LaMnF₆ in P2₁/c / r2SCAN+U / ρ 4.65 g/cm3 / formation energy with respect to competing phases 37 meV/atom
CdFe₂Te₄ in I4̄ / HSE06 hybrid DFT / net spin moment 0.0 μB per atom
Ba₆MgHf₃RuOsO₁₈ in Pm / r2SCAN meta-GGA / ρ 7.83 g/cm3 / cohesive energy of the solid 6.27 eV atom⁻¹
Hf₂Mn₃Al in R3̄m / r2SCAN meta-GGA / volume 16 A^3/atom
Bi3InTe6 in R3m / r2SCAN+rVV10 / ρ 7.19 g/cm3 / formation energy with respect to competing phases 6 meV/atom / cohesive energy of the solid 2.83 eV atom⁻¹
SrCaSi₂F₁₂ in P2 / G0W0 from r2SCAN / calculated difference between the direct and fundamental G0W0 band gaps without excitonic effects 0.00 eV
AlTi3N5 in I41/amd / r2SCAN meta-GGA / net spin moment 0.0 μB per atom
FeCuAsI in P21/c / r2SCAN+rVV10 / volume 20 A^3/atom
AgF₂ in Pna2₁ / r2SCAN meta-GGA / E_f -1.3 eV atom⁻¹ [lab value: AgF2 (Pbca): formation enthalpy = -360 kJ/mol (298 K)]
FeAlSi in P4/nmm / r2SCAN meta-GGA / ρ 4.69 g/cm3 / formation energy with respect to competing phases 100 meV/atom / cohesive energy of the solid 4.48 eV atom⁻¹ / total density of states (TDOS) at E_F 0.21 per eV per atom
WO₂ in C2/c / r2SCAN+U / volume 13 A^3/atom [lab value: WO2 (P21/c): volume = 11.09 Å³/atom (diffraction)]
Ca2MoCu in Pmma / r2SCAN meta-GGA / ρ 3.64 g/cm3 / cohesive energy of the solid 3.42 eV atom⁻¹
GdBrCl in P6₃mc / r2SCAN+rVV10 fit to orders, Monte Carlo / magnetic ordering temperature from energy mapping 327 K
LaBiS₃ in P2₁/m / the learned potential PET-MAD, at its own relaxed structure and not DFT's / volume after relaxation with a machine learning potential 26.49 A^3/atom / MLIP formation energy (MLIP-relaxed structures) -1.439 eV atom⁻¹ / ML-potential decomposition energy (negative if stable, all structures relaxed with the same potential) 37 meV/atom
Mg₂Sc₂Te₅ in C2/m / r2SCAN+rVV10 / E_f -1.2 eV atom⁻¹
SbC₂N₂F₅ in Cmcm / HSE06+D3 / E_f -1.1 eV atom⁻¹